| compound | space group | case | theory | remark | average volume per atom [Å^3/atom] | experimental value |
|---|---|---|---|---|---|---|
| rhombohedral ordered Sn₀.₅Ge₀.₅Se | R-3m | +1% isotropic strain within the (0001) plane | PBEsol | - | 24 | - |
| monoclinic Zn₃Hg₂CdO₆ | Cm | - | SevenNet-l3i5+D3(BJ) (machine-learned potential) | - | 15 | - |
| B1 AlN | - | at 6 GPa | PBE | - | 8 | AlN (P63mc) at ambient pressure: volume = 10.43 Å³/atom (diffraction) |
| TiO₂(B) | - | uniaxial strain ∥ [010]: -1% | Buckingham (force field) | - | 12 | unstrained TiO2 (P42/mnm): volume = 10.38 Å³/atom (diffraction) |
| monoclinic WTaGe₂Si₂ | Cm | - | PET-OMAD-S (machine-learned potential) | - | 15 | - |
| trigonal SnHfO₄ | P-3m1 | +2% isotropic strain within the (0001) plane | LDA | - | 13 | - |
| rhombohedral ordered GaP₀.₄As₀.₆ | R3m | uniaxial strain ∥ [11-20]: +1.5% | GFN1-xTB (tight binding) | - | 23 | - |
| Ti₃C₂Ge MAX phase | - | -2.4% isotropic strain within the (0001) plane | PBE | - | 12 | - |
| MoSn2 | P6222 | +1.6% biaxial strain in the (0001) plane | SevenNet-l3i5 (machine-learned potential) | doubtful: it relaxed to a cell whose proportions differ from the given one's by over 8% | 20 | - |
| SnSi2O6 | C222 | +3% uniaxial strain along [010] | PBE | - | 17 | - |
| monoclinic SnTa₂ZrS₈ | P2 | - | rev-vdW-DF2 | - | 22 | - |
| tetragonal TiCuRbN₂ | P-4m2 | -0.8% isotropic strain within the (110) plane | PBEsol | - | 16 | - |
| triclinic NaH₄N₃C₃O₄ | P-1 | - | PET-MAD-S 1.6+D3(BJ) (machine-learned potential) | - | 10 | volume = 9.97 Å³/atom (296 K, diffraction) |
| 15R-ZnS | - | - | LDA | - | 19 | volume = 19.85 Å³/atom (15-layer polytype, diffraction) |
| AuBe5-type ZrNi5 | F-43m | -1.2% biaxial strain in the (111) plane | EAM (force field) | - | 12 | - |
| monoclinic ZnP₂O₆ | Cc | +1% isotropic strain within the (001) plane | PBEsol | - | 14 | unstrained ZnP2O6 (Cc): volume = 13.17 Å³/atom (293 K, diffraction) |